orthorhombic K4FeNi3F12 in No. 65
functional: PBE+U
E_form: -2.70 eV/atom

monoclinic Y2ScInN4 in No. 12, under biaxial strain of +2% in the (100) plane
functional: HSE06 hybrid DFT
computed energy gap: 1.92 eV

orthorhombic CuGaSn2O6 in No. 25, same cell size and shape as CuInSn2O6
functional: DFT-LDA
density of states within about 0.2 eV of the Fermi energy: 0.260 states/eV per atom
spin polarization around the Fermi energy: -72.27 %
maximum site-projected spin moment: 0.225 μB

KBe2BO3F2 in R-3c, +2.4% uniaxial strain along [0001]
functional: DFT (PBEsol)
unit-cell parameter a: 4.425 Å
lattice parameter c: 38.56 Å
mass per unit volume: 2.346 g/cm3
mean NN distance: 1.602 Å
shortest center-to-vertex distance in the F coordination polyhedron: 1.536 Å
distance from fluorine to the furthest atom in its first coordination sphere: 1.536 Å
experiment: unstrained KBe2BO3F2 (R-3c): a = 4.422, c = 37.524 Å (298 K, diffraction); unstrained KBe2BO3F2 (R32): density 2.4 g/cm³ (single crystal)

indium(II) sulfide, 2D sheet
functional: HSE06@PBE
computed energy gap: 2.77 eV

TaNbO5 in Pm, -1.2% biaxial strain in the (010) plane
functional: DFT (PBE)
cell volume per atom: 13.8 Å³ per atom

rhombohedral SnGe2N4 in No. 160, [1-100], [11-20] shear strain component = +3.6%
functional: GLLB-SC
remark: doubtful
hole effective mass mh* harmonically averaged over directions: 1.171 m0

orthorhombic GaAl6SbAs6 in No. 44
functional: DFT (PBE)
electron effective mass m*: 0.11 m0

hexagonal Ta3CN2 in No. 187
functional: MACE-MPA-0 (machine-learned potential)
cell volume per atom: 11.0 Å³ per atom

InGaSb2 in Cm, -1.2% biaxial strain in the (100) plane
functional: DFT (PBEsol)
unit-cell parameter a: 23.28 Å
lattice constant b: 4.411 Å
lattice parameter c: 7.656 Å
mass per unit volume: 5.739 g/cm3
mean NN distance: 2.678 Å
shortest center-to-vertex distance in the In coordination polyhedron: 2.773 Å

orthorhombic MgCd2HgSe4 in No. 25, +3% uniaxial deformation along [010], cell otherwise fixed
functional: GLLB-SC
hole effective mass mh* harmonically averaged over directions: 0.292 m0

trigonal Ge3SiC2 in No. 156, pressure: 2 GPa
functional: rVV10
cell volume per atom: 15.6 Å³ per atom